Simulation summary

Compound	Space group	experiment	Functional	Average volume per atom [Å^3/atom]
monoclinic vanadyl phosphate (VPO$_{5}$)	C2/c, no. 15	VPO5 (Pnma): volume 11.87 Å³/atom (diffraction)	PET-OMAD-S (machine-learned potential)	11.5